Computed values

Formula & Symmetry & Case & Method & Remark & Result & experiment \\
\hline
lead titanium oxide & P4mm & under biaxial strain of +1% in the (001) plane & GGA-PBEsol & - & strain energy 1.278 meV/atom; mean in-plane stress (negative in compression) 1.738 GPa & - \\
intermetallic TaMo$_{2}$ & P-3m1 & - & AM05 & - & basal-plane resistivity scaling figure of merit (ρ$_{0λ}$) 7.730 10⁻¹⁶ Ω m²; bulk resistivity × MFP, c direction 6.919 10⁻¹⁶ Ω m² & - \\
KAg3Br4 & Pm-3m & - & GGA-PBEsol & - & polycrystalline transverse sound velocity 1.382 km s⁻¹; elastic-constant Debye temperature T$_{D}$ 158.4 K & - \\
intermetallic IrAl$_{3}$ & P6$_{3}$/mmc & (0001)-plane biaxial strain: -4.5%, cell clamped out of plane & r²SCAN & - & mean NN distance 2.454 Å; smallest first-neighbour distance of aluminum 2.354 Å; longest center-to-vertex distance in the Al coordination polyhedron 2.699 Å & - \\
V$_{2}$CN & P3m1 & at the lattice parameters of Nb$_{2}$CN & GGA-PBEsol & doubtful & near-E$_{F}$ spin polarization 12.61 %; maximum spin magnetic moment on a single atom 1.062 μ_B; intraband plasma energy for polarisation parallel to the basal plane 2.948 eV; bare c-axis plasma frequency ω$_{p}$,c 3.760 eV; basal-plane resistivity scaling figure of merit (ρ$_{0λ}$) 13.94 10⁻¹⁶ Ω m²; bulk resistivity × MFP, c direction 8.264 10⁻¹⁶ Ω m² & - \\
tantalum niobium tungsten carbide TaNbWC$_{3}$ & I4mm & - & r²SCAN & - & mean density of states in a window of roughly ±0.2 eV centred on E$_{F}$ 0.355 states/eV per atom & - \\
CuAu-ordered Ga$_{0.5}$Al$_{0.5}$N & - & - & GGA-PBEsol & - & C$_{33}$ 274.4 GPa; C$_{44}$ 162.0 GPa; Poisson's ratio from the Hill-averaged bulk and shear moduli 0.259; empirically predicted hardness H$_{V}$ 16.83 GPa; speed of sound (longitudinal, polycrystalline) 8.507 km s⁻¹; polycrystalline transverse sound velocity 4.849 km s⁻¹ & - \\
intermetallic InAuCuSn & P3m1 & - & PET-MAD-S 1.6 (machine-learned potential) & - & C$_{44}$ 33.06 GPa; Poisson's ratio from the Hill-averaged bulk and shear moduli 0.394 & - \\
intermetallic Ti$_{3}$Ta$_{3}$Al$_{2}$ & R32 & - & GGA-PBEsol & - & calculated band-gap energy 0.00 eV & - \\
HAlO2 & Pmn21 & +1.5% biaxial strain in the (001) plane & MACE-MPA-0 (machine-learned potential) & - & strain energy 3.755 meV/atom; mean in-plane stress (negative in compression) 5.370 GPa & - \\
B2 RuHf & Pm-3m & - & PET-OMat-S (machine-learned potential) & - & atomic volume 17.0 Å³ per atom & volume = 16.77 Å³/atom (diffraction) \\
magnesium lead selenide Mg$_{3}$PbSe$_{4}$ & P-43m & at the lattice parameters of Mg$_{3}$HgSe$_{4}$ & GGA-PBEsol & - & harmonic mean of the directional hole effective masses 0.649 m₀ & - \\
vanadium molybdenum boride VMo$_{2}$B$_{6}$ & R-3m & - & GGA-PBE & doubtful: the cell and its end members may not have kept one structure & VB$_{2}$–MoB$_{2}$ mixing energy (P6/mmm endmembers as reference) 7.473 meV/atom & - \\
hcp elemental tin & P6$_{3}$/mmc & - & GGA-PBEsol & - & density ρ 7.507 g cm⁻³; mean NN distance 3.301 Å; cell parameter a 3.372 Å; c lattice constant 5.332 Å; shortest interatomic distance involving Sn 3.301 Å & Sn (β (white), I41/amd): density = 7.31 g/cm³ (293 K) \\
yttrium hypocarbide & R-3m & +1.5% [0001] uniaxial strain & r²SCAN & doubtful & bare c-axis plasma frequency ω$_{p}$,c 1.407 eV & - \\
ordered Na$_{1.5}$Li$_{0.5}$Te & Pn-3m & - & GGA-PBEsol & - & optical birefringence (extraordinary minus ordinary) 0.000 & - \\
B$_{2}$AsSb & P-4m2 & - & HSE06@PBE & - & calculated smallest direct gap 1.441 eV & - \\
hafnium trialuminide & Pm-3m & at the lattice parameters of HfIr$_{3}$ & LAK & - & mean density of states in a window of roughly ±0.2 eV centred on E$_{F}$ 0.403 states/eV per atom & - \\
YB6 & Pm-3m & +4.5% biaxial strain in the (001) plane & r²SCAN & - & density ρ 3.437 g cm⁻³; mean NN distance 1.882 Å; smallest first-neighbour distance of yttrium 3.072 Å; longest center-to-vertex distance in the Y coordination polyhedron 3.129 Å; (001) out-of-plane strain -0.528 % & unstrained YB6 (cubic, Pm-3m): density = 3.72 g/cm³ (theoretical density) \\
tantalum vanadium nitride TaVN$_{2}$ & P-6m2 & - & PET-OMAD-S (machine-learned potential) & - & atomic volume 9.6 Å³ per atom & - \\
zinc-blende aluminium phosphide & F-43m & under biaxial strain of +1% in the (001) plane & GGA-PBEsol & - & lowest zone-centre optic mode frequency (negative when imaginary) 427.9 1/cm; κ$_{l}$,avg (300 K) 84.67 W/m·K; lattice contribution to the thermal conductivity normal to the c axis at 300 K 86.35 W/m·K; c-axis κ$_{lat}$ at 300 K 81.32 W/m·K; average lattice thermal conductivity of the isotopically pure crystal at 300 K 84.67 W/m·K & unstrained AlP (F-43m): thermal conductivity = 0.9 W/(cm K) (300 K); unstrained AlP (cubic, F-43m): thermal conductivity = 92 W/(m K); unstrained AlP (sphalerite, F-43m): thermal conductivity = 92 W/(m K) (300 K) \\
AlBN$_{2}$ & P-4m2 & - & GGA-PBEsol & - & shear modulus (VRH average) 178.4 GPa; Hill Young's modulus E$_{H}$ 438.2 GPa; C$_{11}$ 565.1 GPa; C$_{12}$ 42.67 GPa; C$_{13}$ 173.2 GPa & - \\
In2AlNAs2 & I-4m2 & - & PET-OMAD-S (machine-learned potential) & - & compression modulus 77 GPa & - \\
MoZr3N4 & P-6m2 & - & GGA-PBEsol & - & C$_{33}$ 504.1 GPa; C$_{44}$ 96.36 GPa; Poisson's ratio from the Hill-averaged bulk and shear moduli 0.322; speed of sound (longitudinal, polycrystalline) 7.422 km s⁻¹; polycrystalline transverse sound velocity 3.800 km s⁻¹; elastic-constant Debye temperature T$_{D}$ 566.0 K & - \\